When an atomically thin sheet of GeBi2STe3 (+3% uniaxial strain in its plane, at right angles to a shortest lattice vector) is calculated with DFT (LDA) (remark: doubtful: the k-points may have missed a band edge, or a crossing of bands), the ionization energy is 5.56 eV.
When SbSc3O6 (No. 146) is calculated with SevenNet-l3i5+D3(BJ) (machine-learned potential), the shear modulus (Hill average) is 54.21 GPa, the Young's modulus (Hill average) is 141.5 GPa, the elastic constant C11 is 216.0 GPa, the elastic constant C12 is 118.7 GPa, the elastic constant C13 is 75.55 GPa and the elastic constant C33 is 152.6 GPa.
When NiCu2Al3 (No. 123) is calculated with DFT (PBEsol), the density of states within about 0.2 eV of the Fermi level is 0.215 states/eV per atom, the Drude plasma energy (mean over directions) is 6.412 eV, the Drude plasma energy (in the basal plane) is 6.657 eV, the Drude plasma energy (along c) is 5.889 eV, the resistivity times mean free path, ρλ (mean over directions) is 11.68 10⁻¹⁶ Ω m² and the resistivity times mean free path, ρλ (in the basal plane) is 10.82 10⁻¹⁶ Ω m².
When InGaZnO4 (No. 160) (+1% uniaxial strain along [11-20], other dimensions held) is calculated with PBE+D3(BJ), the mean electron effective mass is 0.17 m_e. When unstrained InGaZnO4 (amorphous) is measured, the electron mass is 0.34 m_e.
When V2O5 (No. 25) is calculated with PET-OMat-S (machine-learned potential), the volume is 11.0 Å³/atom. In the lab, V2O5 (Pmmn) shows a volume of 12.80 Å³/atom (292 K, diffraction).
We ran DFT (PBE) on B4 MgSe and found that its lowest optical phonon at the zone centre (negative if imaginary) is 57.32 cm⁻¹, its mean electronic relative permittivity is 4.636, its long-wavelength refractive index (mean over directions) is 2.153 and its birefringence (extraordinary less ordinary index) is 0.025. Experiment gives MgSe (rock salt, Fm-3m) a refractive index of 2.44 (at 589 nm). Experiment gives MgSe (rock-salt, Fm-3m) an electronic permittivity of 5.95.
We ran GFN1-xTB (tight binding) on ordered InP0.25As0.75 (No. 160) (remark: without LO-TO splitting) and found that its highest zone-center phonon frequency is 335 cm-1.
We ran DFT (LDA) on MnCoAgSn (F-43m) and found that its net magnetic moment is 0.97 μB/atom.
We ran DFT (PBEsol) on Sr2HfNbO6 (P4/mmm) and found that its lowest optical phonon at the zone centre (negative if imaginary) is 43.47 cm⁻¹.
We ran SevenNet-0 (machine-learned potential) on Cd2SbBr (No. 156) and found that its elastic constant C44 is 5.00 GPa, its Poisson's ratio (Hill average) is 0.405, its longitudinal speed of sound in a polycrystal is 2.760 km/s, its transverse speed of sound in a polycrystal is 1.105 km/s and its elastic Debye temperature is 112.7 K.
When InGa2ScN4 (No. 156) (-0.5% uniaxial strain along [0001]) is calculated with DFT (PBE), the calculated smallest direct gap is 1.207 eV.
We ran DFT (PBEsol) on Al3PAs2 (No. 156) and found that its bulk modulus is 77 GPa.
We ran PET-MAD-S 1.6+D3(BJ) (machine-learned potential) on CaGeF4 (No. 129) and found that its volume is 13.1 Å³/atom.
We ran PET-OMAD-S (machine-learned potential) on InN (+1.5% biaxial strain in the (0001) plane) and found that its lowest optical phonon at the zone centre (negative if imaginary) is 80.73 cm⁻¹.
We ran revPBE on IrFeCTe (Pmn21) and found that its net magnetic moment is 0.00 μB/atom.
When CsLaAl2Ge2 (No. 25) (-1.2% biaxial strain in the (001) plane) is calculated with DFT (PBE), the lattice constant a is 4.301 Å, the lattice constant b is 4.960 Å, the lattice constant c is 7.757 Å, the density is 4.726 g/cm³, the mean distance to the nearest neighbour is 2.813 Å and the shortest distance from Al to its first shell of neighbours is 2.442 Å.
When MnFeCo6 (Fm-3m) is calculated with DFT (PBE) (remark: doubtful), the net magnetic moment is 1.71 μB/atom.
We ran DFT (LDA) on ordered GaSe0.5S0.5 (No. 187) and found that its hole mass (harmonic mean over directions) is 0.257 m_e.
We ran LAK on GeZr2NbO8 (No. 115) (on the lattice of HfZr2NbO8) (remark: doubtful) and found that its density of states within about 0.4 eV of the Fermi level is 0.212 states/eV per atom.
When CdSn3O4 (No. 25) (at 4.5 GPa) is calculated with r²SCAN+D3(BJ), the density of states within about 0.2 eV of the Fermi level is 0.089 states/eV per atom.
When Cd2PI (No. 160) (-1.5% biaxial strain in the (0001) plane, other dimensions held) is calculated with PET-OMat-S+D3(BJ) (machine-learned potential), the energy relative to the unstrained cell is 4.600 meV/atom and the mean in-plane stress, positive in tension is -1.618 GPa.
When BaNCTeCl (P21/m) is calculated with DFT (PBE), the volume is 28.5 Å³/atom.
When HfNbSi2C4 (No. 156) (+0.75% uniaxial strain along [0001]) is calculated with optB88-vdW, the density of states within about 0.4 eV of the Fermi level is 0.275 states/eV per atom, the energy relative to the unstrained cell is 0.583 meV/atom and the uniaxial stress, positive in tension is 1.891 GPa.
We ran WC on ZrBeSi (No. 194) (+1.5% biaxial strain in the (10-10) plane) and found that its volume is 14.6 Å³/atom.
We ran DFT (PBEsol) on Pb3Si5C4 (P3m1) (at 12 GPa) and found that its volume is 15.2 Å³/atom.
When an atomically thin sheet of TaSe2 is calculated with rev-vdW-DF2, the density of states within about 0.2 eV of the Fermi level is 0.813 states/eV per atom and the mean in-plane Young's modulus of the sheet is 90.40 N/m.
We ran DFT (PBEsol) on PdAu7 (No. 65) (-1% uniaxial strain along [100]) and found that its longest distance from Au to its first shell of neighbours is 2.907 Å and its mean transverse strain is 0.450 %.
When BiTaO4 (C2/c) is calculated with PBE0@PBE, the calculated band gap is 5.07 eV. In experiments on BiTaO4 (phase not stated), the band gap is 2.7 eV.
When Sr7CaZr8O24 (No. 221) is calculated with DFT (PBE), the calculated band gap is 3.31 eV.
When MoSeTe (No. 160) (+1.5% shear strain between [1-100] and [0001]) is calculated with PBE+D3(BJ) (remark: doubtful), the mean electron effective mass is 0.54 m_e.
When trirutile Li2TiF6 (on the lattice of Li2MnF6) is calculated with PBEsol0, the calculated smallest direct gap is 7.454 eV.
When Ta2CN (P4/mmm) is calculated with DFT (PBEsol), the calculated band gap is 0.00 eV.